Computed values

At the r²SCAN level, AsCrF6 (space group R-3) shows an electron effective mass m* of 1.03 m0.
At the SOGGA level, Ga2Ni2Ge (space group C2/m, monoclinic) shows an atomic volume of 13.5 Å³/atom.
At the r2SCAN+D3(BJ) level, 2H-WSe2 (space group P63/mmc) (+3.6% shear strain between [11-20] and [1-100]) shows a theoretical direct gap E_g,dir of 1.607 eV. In the lab, unstrained WSe2 (P63/mmc) shows a smallest direct gap of 1.62 eV (300 K, piezoreflectance).
At the PBEsol on HSE06 bands + SOC level, SrMg2N2 (space group P-3m1) (+0.75% uniaxial strain along [1-100]) shows a mean mobility of electrons over crystal directions at 300 K of 306.2 cm²/(V s), an electron mobility parallel to the applied stress at 300 K of 283.9 cm²/(V s) and a mean electron mobility transverse to the applied stress at 300 K of 317.4 cm²/(V s).
At the r²SCAN level, Pb3ZrSr4O12 (space group P-1, triclinic) (-1.6% biaxial strain in the (010) plane) shows a longest Sr bond length in the first coordination shell of 2.908 Å and a strain along the (010) plane normal of 1.381 %.
At the SevenNet-0 (machine-learned potential) level, HfCdO3 (space group R-3, rhombohedral) shows an atomic volume of 13.6 Å³/atom.
According to r²SCAN, GaAlIn2As2Sb2 (space group Pm, monoclinic) has an atomic volume of 28.7 Å³/atom.
According to rVV10, W2TiO8 (space group C2/m, monoclinic) has a mean nearest-neighbour distance of 1.820 Å, an a-axis lattice constant of 9.294 Å, a lattice parameter b of 5.912 Å, a conventional unit cell angle β of 95.50 deg and an average nearest-neighbor distance at the 6-coordinate Ti site of 1.961 Å.
At the PET-OMat-S (machine-learned potential) level, Sc4InAl (space group P-6m2) shows a formation energy per atom of -0.36 eV atom⁻¹.
According to GW (G0W0@HSE06), ZnRbSb (space group P-6m2, hexagonal) has a theoretical band gap of 1.33 eV.
According to r²SCAN, Rb3WO3F3 (space group R3) has a static dielectric constant of 7.1.
At the WC+SOC level, ScNaS2 (space group P-3m1, trigonal) shows an electron effective mass m* of 0.93 m0.